Computed values

* Zn2OS (space group I-42d, tetragonal): DFT-LDA hole mass (harmonic mean over directions) 0.447 m_e, shear modulus (Hill average) 39.15 GPa, Young's modulus (Hill average) 105.7 GPa, elastic constant C11 143.1 GPa, elastic constant C12 100.7 GPa, elastic constant C13 103.8 GPa
* AlInPBi (space group Pmm2, orthorhombic): PET-MAD-S 1.6 (machine-learned potential) shear modulus (Hill average) 24.93 GPa, Young's modulus (Hill average) 64.78 GPa, Poisson's ratio (Hill average) 0.299, longitudinal speed of sound in a polycrystal 3.953 km/s, transverse speed of sound in a polycrystal 2.117 km/s, elastic Debye temperature 230.5 K
* CaSrNBr (space group R-3m, rhombohedral): r2SCAN meta-GGA lowest optical phonon at the zone centre (negative if imaginary) 52.28 cm⁻¹
* GaIn2Sb2As (space group P3m1, trigonal): DFT (PBEsol) volume 30.5 Å³ per atom
* TaSnS2Se2 (space group P3m1): r2SCAN+rVV10 volume 22.4 Å³ per atom
* RbBrF2 (space group P63/mmc, hexagonal): DFT (PBEsol) elastic constant C44 -0.98 GPa
* TaVCSe2 (space group P3m1, trigonal), +1.5% biaxial strain in the (11-20) plane, other dimensions held: r2SCAN+D3(BJ) mean distance to the nearest neighbour 2.314 Å, shortest distance from Se to its first shell of neighbours 2.505 Å, longest distance from Se to its first shell of neighbours 2.605 Å
* Mg3NSb (space group Pm-3m): MVS calculated band gap 1.65 eV; vs expt.: Mg3NSb (Pm-3m): smallest direct gap 1.3 eV (film, 295 K, optical absorption onset)
* cesium potassium gold fluoride Cs2KAuF6 (space group Fm-3m, cubic): HSE06 hybrid DFT volume 20.5 Å³ per atom
* calcium gold nitride Ca2AuN (space group R3m, rhombohedral): GW (G₀W₀@r2SCAN) calculated smallest direct gap 1.086 eV
* HgTe (space group F-43m), at 6 GPa: DFT (PBEsol) lattice constant a 6.280 Å, density 8.801 g/cm³, mean distance to the nearest neighbour 2.719 Å, shortest distance from Hg to its first shell of neighbours 2.719 Å, longest distance from Hg to its first shell of neighbours 2.719 Å, change in volume -10.23 %; vs expt.: HgTe (F-43m) at ambient pressure: a = 6.447 Å (diffraction), density 8.17 g/cm³
* Hg7SeTe6 (space group R3m, rhombohedral): DFT (PBEsol) formation energy -0.15 eV per atom
* cadmium aluminum bismuth oxide Cd2AlBiO6 (space group R3, rhombohedral): DFT (PBEsol) volume 12.4 Å³ per atom
* rhombohedral potassium metaniobate: HSE12 (remark: without LO-TO splitting) highest zone-center phonon 620 cm⁻¹; vs expt.: highest zone-centre phonon 600 cm⁻¹ (A1(TO) frequency)
* Au8SF6 (space group R-3, rhombohedral): r2SCAN meta-GGA (remark: without LO-TO splitting) highest zone-center phonon 394 cm⁻¹
* 1T-hafnium(IV) sulfide (space group P-3m1, trigonal): r2SCAN+D3(BJ) lattice constant a 3.620 Å, lattice constant c 5.864 Å, density 6.054 g/cm³, mean distance to the nearest neighbour 2.534 Å, shortest distance from Hf to its first shell of neighbours 2.534 Å, longest distance from Hf to its first shell of neighbours 2.534 Å; vs expt.: a = 3.625, c = 5.846 Å (CdI2 type), density 6.03 g/cm³ (hexagonal, theoretical density)
* LiZrIrSi (space group F-43m): WC formation energy -0.84 eV per atom
* silicon(IV) selenide (SiSe2) (space group C2221, orthorhombic): evGW0@r2SCAN calculated band gap 3.37 eV; vs expt.: SiSe2 (phase not stated): band gap 2.4 eV
* Be2Si2P3Bi (space group C2, monoclinic): HSE06 hybrid DFT electron effective mass 0.23 electron masses
* tantalum sulfide Ta2S5 (space group Cmmm, orthorhombic): r2SCAN+D3(BJ)-ATM density of states within about 0.2 eV of the Fermi level 0.492 states/eV per atom
* AgMnO2 (space group C2/m): PBEsol+SOC (remark: not the ground state) magnetic moment 1.00 μB per atom
* LiAgPb2I6 (space group R3): r2SCAN meta-GGA static dielectric constant 20.9
* ordered Sn0.4Ge0.2Si0.4 (space group R-3m, rhombohedral), +0.8% biaxial strain in the (0001) plane: DFT-LDA volume 25.9 Å³ per atom
* Ti2SSe2Te (space group P3m1, trigonal): rVV10 (remark: without LO-TO splitting) highest zone-center phonon 334 cm⁻¹
* Au-Zn compound AuZn4 (space group I4/mmm, tetragonal): r2SCAN meta-GGA density 10.12 g/cm³, mean distance to the nearest neighbour 2.627 Å, lattice constant a 3.355 Å, lattice constant c 13.36 Å, mean distance from the Zn site to its first shell of neighbours 2.876 Å
* Sr4Ba2Se3Te3 (space group C2/m, monoclinic): optB86b-vdW (remark: doubtful: it includes the strain energy of another functional's geometry) energy of mixing from Ba2SeTe and Sr2SeTe in the R-3m structure 11.61 meV/atom
* zirconium nickel silicide ZrNi2Si2 (space group I4/mmm, tetragonal), -1.5% biaxial strain in the (110) plane: r2SCAN+rVV10 density of states within about 0.2 eV of the Fermi level 0.531 states/eV per atom, energy relative to the unstrained cell 6.531 meV/atom, mean in-plane stress, positive in tension -5.266 GPa
* HfSiS4 (space group I41/amd, tetragonal): DFT-LDA (remark: doubtful: it includes the strain energy of another functional's geometry) formation energy -1.15 eV per atom
* La-Hf-Zn-In compound La2HfZn3In6 (space group C2/m, monoclinic): r2SCAN meta-GGA density of states within about 0.4 eV of the Fermi level 0.388 states/eV per atom, highest zone-centre vibration of the computed cell 177.9 cm⁻¹, energy of mixing from HfZnIn2 and LaZnIn2 in the P4/mmm structure 16.52 meV/atom
* cesium cadmium mercury bromide Cs4CdHgBr2 (space group Amm2, orthorhombic): BEEF-vdW density of states within about 0.4 eV of the Fermi level 0.496 states/eV per atom
* Ca4CuZn (space group P4/mmm), on the lattice of Ca4AuZn: r2SCAN meta-GGA resistivity from phonons at 300 K (in the basal plane) 24.00 μΩ cm, resistivity from phonons at 300 K (along c) 16.71 μΩ cm, electron-phonon coupling constant λ 0.387, electrons' mean free path at 300 K 8.465 nm
* lead mercury sulfide PbHg2S3 (space group Cc, monoclinic): DFT-LDA (remark: doubtful: it includes the strain energy of another functional's geometry) formation energy -0.44 eV per atom